Computed values

Crystal & Symmetry & Theory & Result & experiment \\
\hline
C₂₄H₂₆N₄O₆S₂ & P-1 & r2SCAN+rVV10 & field gradient Vzz (S) -1.48 ×10²¹ V/m²; field gradient's asymmetry (S) 0.97; quadrupole coupling size (S) 2.48 MHz; highest NQR line (S) 1.42 MHz & - \\
Y₈BiSb₃Te₄ & R-3m & r2SCAN+rVV10 & plasma frequency 4.21 eV; rms Fermi velocity 7.15 ×10⁵ m/s; resistivity times mean free path 20.7 ×10⁻¹⁶ Ω m²; lowest plasma frequency 4.14 eV; highest plasma frequency 4.25 eV; resistivity times mean free path along best axis 20.5 ×10⁻¹⁶ Ω m² & - \\
Ba3SnBr2 & Immm & r2SCAN+rVV10 & interband ε2 (0.5 eV) 8.7; interband ε2 (0.75 eV) 6.3; interband ε2 (1 eV) 6.6; interband ε2 (1.25 eV) 6.6; interband ε2 (1.5 eV) 7.3; interband ε2 (2 eV) 5.2 & - \\
Rb₂AgAuBr₆ & I4/mmm & r2SCAN+rVV10 & calculated least direct gap with spin-orbit coupling 0.43 eV & - \\
Mn(HF₂)₂ & Fddd & r2SCAN+U shifted to the HSE06 gap & onset of direct absorption at 1 per μm 7.79 eV; calculated onset above band gap 1.25 eV; onset of direct absorption at 10 per μm 8.16 eV; direct absorption at 589 nm 0.00 per μm; efficiency of an ideal solar cell 0.5 μm thick by direct absorption 0.0 % & - \\
Ra₂PtH₄ & I4/mmm & DFT-r2SCAN & electron mass (in the ab plane) 0.43 m_e; electron mass (along c) 1.3 m_e & - \\
AuRhSe₂ & R-3m & DFT-r2SCAN & nearest neighbours (Au–Se) 2.42 Å; nearest neighbours (Rh–Se) 2.48 Å & - \\
NSe₂ & P1 & r2SCAN+rVV10 & volume 28 Å³ per atom & - \\
Ru₂RhGa₃ & Cmmm & DFT-r2SCAN & electrons per atom (filled shells, Ga 4p) 2.0; band centre from the Fermi level (filled shells, Ga 4p) -4.08 eV & - \\
Fe₃Al₂Ge₃ & P-1 & DFT-r2SCAN & electrons per atom (filled shells, Fe 3d) 7.1; band centre from the Fermi level (filled shells, Fe 3d) -2.16 eV; electrons per atom (filled shells, Al 3p) 2.1; band centre from the Fermi level (filled shells, Al 3p) -4.72 eV; electrons per atom (filled shells, Ge 4s) 1.4; band centre from the Fermi level (filled shells, Ge 4s) -9.26 eV & - \\
Ra₂OBrF & P3m1 & r2SCAN+rVV10 & field gradient Vzz (O) -1.39 ×10²¹ V/m²; field gradient's asymmetry (O) 0.00; quadrupole coupling size (O) 0.863 MHz; highest NQR line (O) 0.259 MHz; field gradient Vzz (Br) 3.05 ×10²¹ V/m²; field gradient's asymmetry (Br) 0.00 & - \\
germanium monosulfide & P3m1 & DFT-HSE06 & calculated least direct gap 2.48 eV; calculated band gap with spin-orbit coupling 1.12 eV & GeS (Pnma): smallest direct gap = 1.59 eV (single crystal, 295 K, photoreflectance), band gap = 1.65 eV \\
NbNi₂TeSe₂ & P2₁/m & r2SCAN+rVV10 & calculated band gap with spin-orbit coupling 0.00 eV & - \\
Tm4Zr3O12 & P-1 & DFT-r2SCAN & distance to the next valence band 0.00 eV & - \\
Sr3TeSe2 & Immm & r2SCAN with spin–orbit coupling & valence split off energy 0.60 eV; valence spin splitting 0.00 meV; valence spin splitting coefficient α 0.00 eV Å; conduction spin splitting 0.00 meV; conduction spin splitting coefficient α 0.00 eV Å & - \\
AgIn₅O₈ & F-43m & DFT-r2SCAN & plasma frequency 0.83 eV; rms Fermi velocity 1.65 ×10⁵ m/s; resistivity times mean free path 219 ×10⁻¹⁶ Ω m² & - \\
V₃Mo & Fm-3m & DFT-r2SCAN & colour CIELAB (L*) 81; colour CIELAB (a*) -1; colour CIELAB (b*) 3; colour CIELAB (C*) 3 & - \\
Li5TcO6 & C2/m & DFT-r2SCAN & electron density of states mass 2.8 m_e; effective density of conduction states at 300 K 1.2e+20 per cm³; distance to the next conduction band 0.29 eV; hole mass 2.7 m_e; hole density of states mass 7.1 m_e; effective density of valence states at 300 K 4.8e+20 per cm³ & - \\
Co₅Cr₃O₁₆ & Cm & r2SCAN+U & volume 10 Å³ per atom & - \\
CaEu3Nb2O9 & P-3m1 & DFT-r2SCAN & magnetisation 1.15 T & - \\
Co₃Ru & I4/mmm & DFT-r2SCAN & nearest neighbours (Co–Co) 2.56 Å; nearest neighbours (Co–Ru) 2.56 Å & - \\
AuGa₈ & I4/mmm & DFT-r2SCAN & nearest neighbours (Ga–Ga) 2.83 Å; nearest neighbours (Au–Ga) 2.86 Å & - \\
Y4PtPSe2 & P2/m & DFT-r2SCAN & permittivity at 633 nm (ε1) 4.2; permittivity at 633 nm (ε2) 3.2 & - \\
BaCu₂S₂ & I4₁/amd & DFT-r2SCAN & mean electron effective mass 0.38 electron masses & - \\